r²SCAN run on monoclinic BaPbLaF₇ (Cm, No. 8) finished: density = 6.27 g/cm³, cohesive energy = 5.29 eV/atom
HSE06 run on Bi2NbO4(AsO4) (I-4) finished: computed band gap = 4.4 eV
r2SCAN+rVV10 run on hexagonal BaCa₃OCl₆ (P6₃mc, No. 186) finished: energy of formation = -2.9 eV per atom
r²SCAN run on orthorhombic NaAgAl (Cmcm, No. 63) finished: resistivity at 300 K of a square wire 8 nm wide in r2SCAN = 14.7 μΩ cm
HSE06 run on tetragonal Cs₂AgCuI₄ (P-4m2, No. 115) finished: computed least direct gap = 3.30 eV
r²SCAN run on orthorhombic RaAu (Cmcm, No. 63) finished: density = 9.65 g/cm³, cohesive energy = 3.15 eV/atom, states at Fermi level = 0.616 per eV per atom
r2SCAN, fully quasi-harmonic run on tetragonal Be₂SiS₄ (I-42m, No. 121) finished: mean linear thermal expansion at 300 K in the full quasi-harmonic approximation by r2SCAN = 7.6 10⁻⁶/K
HSE06 run on MgZnO2 (Pna21) finished: computed least direct gap = 3.89 eV [measured: MgZnO2 (alloy, P63mc): band gap 4.5 eV (film)]
r²SCAN run on alpha-PbO2-type tin dioxide (Pbcn, No. 60) finished: mean electron mass = 0.21 electron masses [measured: SnO2 (P42/mnm): electron mass 0.3 m_e (density-of-states)]
r²SCAN run on hexagonal germanium dioxide finished: hole mass in the heaviest direction = 13.72 mₑ, holes' distance to the next band at their edge = 0.15 eV, electrons' least distance to the next band, among the states near their edge = 3.90 eV, holes' least distance to the next band, among the states near their edge = 0.00 eV
r²SCAN run on Bi12ThO20 (I23) finished: density-of-states mass of the electrons = 0.87 mₑ, electron mass in the lightest direction = 0.51 mₑ, electron mass in the heaviest direction = 0.51 mₑ, electrons' distance to the next band at their edge = 0.00 eV, density-of-states mass of the holes = 2.95 mₑ, hole mass in the lightest direction = 1.62 mₑ
r²SCAN run on tetragonal PbMo₂O₆ (P4/mmm, No. 123) finished: computed band gap = 0.0 eV
a calculation of effective masses (r2SCAN on HSE06's structure, without spin-orbit coupling) run on monoclinic CdGeSiO₅ (C2/c, No. 15) finished: mean hole mass = 4.35 mₑ, density-of-states mass of the electrons = 0.34 mₑ, electron mass in the lightest direction = 0.31 mₑ, electron mass in the heaviest direction = 0.37 mₑ, electrons' distance to the next band at their edge = 2.58 eV, density-of-states mass of the holes = 10.75 mₑ
PBEsol run on rocksalt lanthanum antimonide (Fm-3m, No. 225) finished: energy of formation = -1.3 eV per atom [measured: formation enthalpy -261.1 kJ/mol (300 K, direct-reaction isoperibol calorimetry)]
r²SCAN run on monoclinic Y₂Mo₃Si₄ (P2₁/c, No. 14) finished: net moment = 0.0 μB per atom
r2SCAN+rVV10 run on perovskite cesium calcium chloride finished: density = 3.00 g/cm³, energy above competing phases = -19 meV/atom, cohesive energy = 4.08 eV/atom [measured: density 2.9 g/cm³]
HSE06 run on tetragonal NaLiCu₂Te₂ (P-4m2, No. 115) finished: computed band gap = 1.7 eV
r²SCAN run on cubic Li₃WO₃N (I-43m, No. 217) finished: density = 6.17 g/cm³, energy above competing phases = 26 meV/atom, cohesive energy = 5.22 eV/atom
r2SCAN+rVV10 run on tetragonal Ba₂SrCl₆ (I4/mmm, No. 139) (remark: without LO-TO splitting) finished: top optical phonon = 212 cm⁻¹
PBEsol run on NbBC (Cmcm) finished: volume = 9 Å³ per atom
HSE06 run on tetragonal KLi₂BN₂ (I4/mmm, No. 139) finished: computed least direct gap = 4.96 eV, density = 2.18 g/cm³
r²SCAN run on tetragonal rubidium perrhenate (I-4, No. 82) finished: volume = 18 Å³ per atom
r²SCAN run on trigonal lithium hexafluorosilicate (P-3m1, No. 164) finished: density = 2.01 g/cm³, energy above competing phases = 100 meV/atom, cohesive energy = 4.74 eV/atom [measured: Li2SiF6 (hexagonal, P321): density 2.8 g/cm³]
r²SCAN run on tetragonal LiTi₂MoIn₂ (P4/mmm, No. 123) (remark: the magnetic order is undecided) finished: net moment = 0.1 μB per atom